At the r2SCAN meta-GGA level, LiAgIn2Se4 (space group Ama2) shows a ρ of 5.009 g/cm^3, an avg. NN distance r_NN of 2.552 Å, a lattice parameter a of 8.552 Å, a b lattice parameter of 8.545 Å and a length of lattice vector c of 11.98 Å. At the rVV10 level, DyIBr (space group P2_1/m) shows a ρ of 5.615 g/cm^3, an avg. NN distance r_NN of 3.031 Å, a lattice parameter a of 6.731 Å, a b lattice parameter of 4.333 Å, a length of lattice vector c of 7.491 Å and a ∠(a, c) of the conventional cell of 91.21 °. When CdSb2O6 (P-31m) is measured, a = 5.24, c = 4.796 Å (powder XRD). According to DFT (PBEsol), CdSb2O6 (space group P-31m) has a ρ of 6.455 g/cm^3, an avg. NN distance r_NN of 2.042 Å, a lattice parameter a of 5.279 Å, a length of lattice vector c of 4.816 Å and a mean distance between the cadmium site and the 6 closest atoms of 2.335 Å. At the r2SCAN meta-GGA level, Pb2IrO4 (space group I4/mmm) shows a ρ of 11.11 g/cm^3, an avg. NN distance r_NN of 2.132 Å, a lattice parameter a of 3.950 Å, a length of lattice vector c of 12.85 Å and a mean distance between the lead site and the 9 closest atoms of 2.741 Å. According to DFT (PBEsol), RbCaVI2Cl4 (space group C2) (spins alternating (010) planes) has a ρ of 3.180 g/cm^3 and an avg. NN distance r_NN of 2.589 Å. At the r2SCAN meta-GGA level, Ga4NAs3 (space group P3m1) shows a ρ of 5.419 g/cm^3, an avg. NN distance r_NN of 2.263 Å, a lattice parameter a of 3.822 Å, a length of lattice vector c of 12.54 Å and a mean distance between the arsenic site and the 4 closest atoms of 2.405 Å. At the r2SCAN meta-GGA level, CaCoRuGe2 (space group F222) (F222 order) shows a ρ of 6.717 g/cm^3, an avg. NN distance r_NN of 2.509 Å, a lattice parameter a of 5.781 Å, a b lattice parameter of 10.16 Å and a length of lattice vector c of 17.45 Å. At the r2SCAN meta-GGA level, Cu3Au-type HfPt3 shows a ρ of 19.71 g/cm^3, an avg. NN distance r_NN of 2.833 Å, a lattice parameter a of 4.007 Å and a mean distance between the hafnium site and the 12 closest atoms of 2.833 Å. Measurements on WN (P-6m2) find a density of 15.94 g/cm³ (hexagonal) and a = 2.9 Å (hP2). At the DFT (PBEsol) level, δ-WN (space group P-6m2) shows a ρ of 16.27 g/cm^3, an avg. NN distance r_NN of 2.185 Å, a lattice parameter a of 2.843 Å, a length of lattice vector c of 2.886 Å and a smallest separation between any tungsten atom and another atom of 2.185 Å. At the r2SCAN meta-GGA level, Hf6Ga2C (space group P4/mmm) shows a ρ of 12.19 g/cm^3, an avg. NN distance r_NN of 2.582 Å, a lattice parameter a of 4.413 Å, a length of lattice vector c of 8.551 Å and an average first-shell bond length around the Hf site of 2.893 Å. As measured, NpCo2Ge2 (I4/mmm) has c = 9.556 Å (ThCr2Si2 type). According to DFT (PBEsol), NpCo2Ge2 (space group I4/mmm) has a ρ of 10.93 g/cm^3, an avg. NN distance r_NN of 2.450 Å, a lattice parameter a of 3.891 Å, a length of lattice vector c of 10.04 Å and a mean distance between the cobalt site and the 4 closest atoms of 2.305 Å. At the DFT (PBEsol) level, Ca8Te3SeH8 (space group C2/m) shows a ρ of 3.692 g/cm^3, an avg. NN distance r_NN of 2.462 Å, a lattice parameter a of 10.95 Å, a b lattice parameter of 10.95 Å, a length of lattice vector c of 6.526 Å and a ∠(a, c) of the conventional cell of 114.7 °. According to r2SCAN meta-GGA, HfAl4C5 (space group R-3m) has a ρ of 5.625 g/cm^3, an avg. NN distance r_NN of 2.158 Å, a lattice parameter a of 3.124 Å, a length of lattice vector c of 36.32 Å and a mean distance between the aluminum site and the 6 closest atoms of 2.154 Å. At the r2SCAN meta-GGA level, Ni2AgSn (space group F-43m) shows a ρ of 9.751 g/cm^3, an avg. NN distance r_NN of 2.670 Å, a lattice parameter a of 6.165 Å and a mean distance between the silver site and the 8 closest atoms of 2.670 Å. According to DFT (PBEsol), Na3BrI2 (space group P1) (Cm order with 56% unlike pairs) has a ρ of 2.755 g/cm^3 and an avg. NN distance r_NN of 2.901 Å. According to r²SCAN+rVV10, Pb2MnTe4 (space group R-3m) has a ρ of 7.338 g/cm^3, an avg. NN distance r_NN of 2.925 Å, a lattice parameter a of 4.216 Å, a length of lattice vector c of 43.22 Å and a mean distance between the lead site and the 3 closest atoms of 2.994 Å.